DFT results

Crystal  Space group  Case  Method  Remark  Result  observed
In5As2Sb3  Cm  -  r²SCAN  -  a 7.822 Å; b-axis lattice constant 4.516 Å; cell length c 18.60 Å  -
Mg2 O3 Zn1  -  (001) slab, roughly 9 Å in thickness, corresponding to a {110} face of the cubic parent  PBE  -  a 3.029 Å; b-axis lattice constant 4.275 Å; ⟨dNN⟩ 2.049 Å; thickness between the outermost atoms 7.558 Å  -
rock-salt calcium selenide  -  -  PBE  -  a 5.964 Å  a = 5.932 Å (powder, X-ray diffraction)
monoclinic C5 Hf2 Ta3  No. 12  S_C (next to 6 Hf), 1-in-15 replacement  PBEsol  -  a 5.562 Å; b-axis lattice constant 3.210 Å; cell length c 13.23 Å; average distance from the dopant site to its 6 nearest neighbors 2.454 Å; per-atom volume change ΔV/V0 2.419 %  -
β-TiCl3  P63/mcm  Zr substituting for Ti, 25% Zr  rev-vdW-DF2  -  a 6.209 Å; cell length c 5.748 Å; average distance from the dopant site to its 6 nearest neighbors 2.507 Å; per-atom volume change ΔV/V0 3.055 %  -
trigonal Au1 Cd2 Sb1 Te5  No. 156  -  PBE+D3(BJ)  -  a 4.215 Å; cell length c 16.07 Å  -
TiSiO4  Pmn21  As substituting for O (next to 1 Si and 2 Ti), 12.5% As  PBE  -  a 2.801 Å; b-axis lattice constant 9.727 Å; cell length c 4.617 Å; average distance from the dopant site to its 3 nearest neighbors 2.519 Å; per-atom volume change ΔV/V0 11.39 %  -
GdN  Fm-3m  -  PBE  -  a 4.984 Å; ρ 9.191 g cm⁻³; ⟨dNN⟩ 2.492 Å; average distance between Gd and its 6 nearest neighbours 2.492 Å  a = 4.974 Å, density = 9.1 g/cm³ (cubic, theoretical density)
Pb4S3Se  R-3m  -  PBEsol  -  a 4.205 Å; cell length c 41.19 Å; ρ 7.929 g cm⁻³; ⟨dNN⟩ 2.963 Å; smallest interatomic separation 2.952 Å  -
hexagonal B2 Be2 Ta1 V1  No. 187  -  PBEsol  -  a 3.204 Å; cell length c 6.150 Å  -
rhombohedral C3 Hf2 N1 Zr2  No. 160  -  PBEsol  -  a 3.265 Å; cell length c 31.93 Å  -
monoclinic Al1 As2 Ga2 Sb1  No. 8  -  PBE  -  a 13.84 Å; b-axis lattice constant 4.181 Å; cell length c 5.896 Å; ρ 4.708 g cm⁻³; ⟨dNN⟩ 2.521 Å; conventional unit-cell parameter β 115.1 degrees  -
monoclinic Al6 Nb1 Ta1  No. 12  -  PBEsol  -  a 9.353 Å; b-axis lattice constant 3.827 Å; cell length c 7.653 Å  -
CoNiSi2  P21  -  PBEsol  -  a 4.413 Å; b-axis lattice constant 4.421 Å; cell length c 4.423 Å; ρ 6.689 g cm⁻³; ⟨dNN⟩ 2.318 Å; conventional unit-cell parameter β 90.24 degrees  -
tetragonal Ag1 Mg2  No. 139  Cd_Mg, 1-in-18 replacement  r²SCAN  doubtful: the k-mesh, or the interpolation on it, may be too coarse  a 3.373 Å; cell length c 10.12 Å; average distance from the dopant site to its 14 nearest neighbors 3.143 Å; per-atom volume change ΔV/V0 -0.255 %  -
hexagonal B1 Se1 Ti1 W1  No. 187  I_Se (next to 6 W), 1-in-8 replacement  PBEsol  -  a 3.299 Å; cell length c 11.86 Å; average distance from the dopant site to its 6 nearest neighbors 2.868 Å; per-atom volume change ΔV/V0 1.971 %  -